{"compound": "Mg2Pb2SnS5", "space_group": "R3m", "method": "PBEsol", "remark": "doubtful: the gap is so narrow that the bands may be inverted", "directionally averaged hole effective mass (harmonic mean) [m_e]": 0.278}
{"compound": "FeSi2", "space_group": "Fm-3m", "system": "-1% biaxial strain in the (111) plane", "method": "HSEsol", "remark": "without LO-TO splitting", "ω_max(Γ) [1/cm]": 345}
{"compound": "Ba4SeTe3", "space_group": "Cmmm, No. 65", "method": "PBEsol", "εs": 13.6}
{"compound": "PtSnSeS2", "space_group": "C2/m, No. 12", "system": "(010) plane strained biaxially by -2.25%, remaining dimensions unchanged", "method": "r²SCAN+rVV10", "lowest zone-centre optic mode frequency (negative when imaginary) [1/cm]": 31.15}
{"compound": "CaAlGeH", "space_group": "P3m1, No. 156", "method": "HSE06", "me* [m_e]": 0.25}
{"compound": "Mn2Fe2HfZrSi4", "space_group": "C222, No. 21", "system": "shear strain of +5.4% between the [010] and [001] directions", "method": "HSE06", "density of states within about 0.2 eV of the Fermi energy [states/eV per atom]": 0.283, "spin polarisation of the electronic states near the Fermi level [%]": -15.19, "largest single-site spin moment (m_max) [μB]": 3.583, "E_strained − E_unstrained [meV atom⁻¹]": 12.47, "shear stress [GPa]": 4.913}
{"compound": "SnPbGe2Si8", "space_group": "P1", "system": "+2.4% biaxial strain in the (010) plane, other dimensions held", "method": "PBEsol", "remark": "without LO-TO splitting", "ω_max(Γ) [1/cm]": 463}
{"compound": "Pd2InHf", "space_group": "P4/mmm, No. 123", "method": "TPSS", "enthalpy of formation [eV per atom]": -0.64}
{"compound": "InBi2Te", "space_group": "P-1", "method": "LDA", "remark": "doubtful: it includes the strain energy of another functional's geometry", "enthalpy of formation [eV per atom]": -0.10}
{"compound": "CsRbTl2Hg2S4", "space_group": "P2, No. 3", "method": "r2SCAN", "lowest zone-centre optic mode frequency (negative when imaginary) [1/cm]": 13.37, "direction-averaged optical dielectric constant": 4.594, "static refractive index n(0) averaged over directions": 2.143}
{"compound": "AuNbF6", "space_group": "Fm-3m, No. 225", "method": "r2SCAN", "atomic volume [A^3/atom]": 21.1}
{"compound": "GaAl2N3", "space_group": "Imm2", "system": "-0.75% uniaxial strain along [001]", "expt.": "GaAl2N3 (alloy, P63mc): band gap = 4.87 eV (film, optical transmittance and reflectance)", "method": "GLLB-SC", "theoretical lowest direct bandgap [eV]": 5.188}
{"compound": "LaRu2B2", "space_group": "Fddd", "method": "TM", "density of states within about 0.2 eV of the Fermi energy [states/eV per atom]": 0.444}
{"compound": "MgCd2Hg2S5", "space_group": "R3m, No. 160", "method": "PBEsol", "Debye temperature ΘD from the average sound velocity [K]": 202.3}
{"compound": "PbB2SO2F2", "space_group": "Cm, No. 8", "method": "rVV10", "me* [m_e]": 0.54}
{"compound": "Ba2As", "space_group": "Fm-3m, No. 225", "method": "rev-vdW-DF2", "enthalpy of formation [eV per atom]": -0.93}
{"compound": "Cs2Rb3LiF6", "space_group": "C2, No. 5", "method": "BLYP", "remark": "doubtful: it includes the strain energy of another functional's geometry", "enthalpy of formation [eV per atom]": -2.70}
{"compound": "Ca6MgCd3In2", "space_group": "I4mm", "method": "HSE06", "theoretical VBM–CBM gap [eV]": 0.00}
{"compound": "WNi3In2", "space_group": "P4/mmm, No. 123", "method": "LDA", "density of states within about 0.2 eV of the Fermi energy [states/eV per atom]": 0.695}
{"compound": "Li9NS3", "space_group": "Pm-3m", "method": "DSH", "theoretical VBM–CBM gap [eV]": 4.32}
{"compound": "Hf3WO8", "space_group": "Immm, No. 71", "method": "PBEsol", "remark": "without LO-TO splitting", "ω_max(Γ) [1/cm]": 759}
{"compound": "Cu3AsSe4", "space_group": "I-42m", "system": "-0.8% uniaxial strain along [001]", "method": "r2SCAN", "lowest zone-centre optic mode frequency (negative when imaginary) [1/cm]": 61.15}
{"compound": "Pd8SnGe", "space_group": "C2/m", "method": "WC", "atomic volume [A^3/atom]": 16.6}
{"compound": "VF2Cl2", "space_group": "P2/c, No. 13", "system": "P = 4.5 GPa", "method": "HSE06+D3(BJ)", "largest single-site spin moment (m_max) [μB]": 0.875}